Simulation summary

Calculations on Ti2Mo (I4/mmm) with DFT-LDA yield a cell volume per atom of 15.4 Å³ per atom.
Calculations on AsK₂O₈PSr₂ (Amm2) with GGA-PBEsol yield a VRH shear modulus G of 34.73 GPa, a modulus of elasticity (Hill average) of 88.57 GPa, a νH of 0.275, a polycrystalline longitudinal elastic wave velocity vl of 5.490 km s⁻¹ and a S-wave velocity of the polycrystalline material of 3.059 km s⁻¹.
Calculations on AsAu₄BiIn₂ (I4/mmm) with PET-OMat-S (machine-learned potential) (remark: doubtful: it relaxed to a cell whose proportions differ from the given one's by over 8%) yield a lowest optical phonon frequency at Γ (imaginary shown as negative) of -36.74 cm⁻¹.
Calculations on AgBaGaPd (R3m) with WC yield a formation energy of -0.49 eV atom⁻¹.
With r²SCAN, we obtain for Cd₂Hg₂MgS₅ (Imm2) a cell volume per atom of 25.1 Å³ per atom.
Calculations on Hg₂Pb₄Se₅Te (P-3m1) with BEEF-vdW yield a cell volume per atom of 29.9 Å³ per atom.
With HSE, we obtain for AsNa₃Se₄ (I-42m) (cell parameters taken from Na₃SbSe₄) a calculated bandgap energy of 2.35 eV.
With HSE, we obtain for MoNi₃ (P6₃/mmc) a formation energy of 0.16 eV atom⁻¹.
With r²SCAN+rVV10, we obtain for Al₄Pb₄Sc₃Y (Cm) a density of states within about 0.4 eV of the Fermi energy of 0.410 states/eV per atom.
Calculations on BaMgOPo (P6₃mc) (biaxial ε∥ = +1%, (0001) plane) with GGA-PBEsol yield a cell volume per atom of 28.0 Å³ per atom.
Calculations on A15 Nb₃Sb (under 8 GPa) with GGA-PBEsol (remark: doubtful) yield a density of states within about 0.2 eV of the Fermi energy of 0.562 states/eV per atom.
With PBEsol+DMFT, we obtain for Cr₂Mn (Cmcm) (+1.6% biaxial (010) strain at constant perpendicular cell length) a largest long-lived d-shell local moment in the paramagnetic state of 0.542 Bohr magnetons, a largest equal-time local magnetic moment of any d shell of 2.066 Bohr magnetons and an effective mass enhancement of 1.443.
With DFT-LDA, we obtain for SnPb5C4Ge2 (P1) a formation energy of 1.06 eV atom⁻¹.
With HSE06+BSE, we obtain for O₆Si₂Zr (P-31m) (cell parameters taken from ZrGe₂O₆) a lowest direct exciton binding energy of 0.757 eV, a spectral position of the lowest-energy bright exciton of 4.299 eV and a refractive index at λ = 589 nm from the Bethe–Salpeter equation of 2.083.
Calculations on Ca₂H₄Pd (I4/mmm) with WC yield a formation energy of -0.60 eV atom⁻¹.
Calculations on AlGaN₂ (R3m) (under 2 GPa) with r²SCAN yield a change in cell volume of -0.953 %.
With r²SCAN, we obtain for wurtzite CdS (P63mc) (at 6 GPa) a calculated bandgap energy of 1.82 eV. Experimentally, CdS (P63mc) at ambient pressure has a band gap of 2.4 eV (295 K).
Calculations on Mo4Pt3Cu (Cmm2) with PET-OMat-S (machine-learned potential) yield a VRH shear modulus G of 107.5 GPa, a modulus of elasticity (Hill average) of 281.7 GPa, a νH of 0.310, a polycrystalline longitudinal elastic wave velocity vl of 5.235 km s⁻¹, a S-wave velocity of the polycrystalline material of 2.745 km s⁻¹ and a Debye temperature (elastic) of 370.4 K.
With GGA-PBEsol, we obtain for Ta3Nb2Au (P4/mmm) (remark: without LO-TO splitting) a maximum zone-center phonon frequency (no LO-TO splitting) of 222 cm⁻¹.
Calculations on Fe₂YZn (R3m) with PBEsol+SOC yield a density of states within about 0.2 eV of the Fermi energy of 0.737 states/eV per atom, a largest atomic spin magnetic moment of 1.424 Bohr magnetons and a largest orbital moment magnitude on any atom of 0.019 Bohr magnetons.
Calculations on CdCN2 (I-42d) with GGA-PBEsol yield a cell volume per atom of 16.6 Å³ per atom. Experimentally, CdCN2 (R-3m) has a volume of 13.10 Å³/atom (diffraction).
With HSE, we obtain for platinum monogermanide (P2₁3) (remark: without LO-TO splitting) a maximum zone-center phonon frequency (no LO-TO splitting) of 192 cm⁻¹.
With HSE12s, we obtain for CuGe₃Sr (I4mm) a calculated bandgap energy of 0.00 eV.
Calculations on CNNb₂ (I4₁/amd) with r²SCAN yield a mass density of 7.973 g/cc, an average distance from each atom to its closest neighbor of 2.177 Å, a lattice constant a of 4.446 Å, a c lattice constant of 8.927 Å and a mean distance between the niobium site and the 6 closest atoms of 2.227 Å.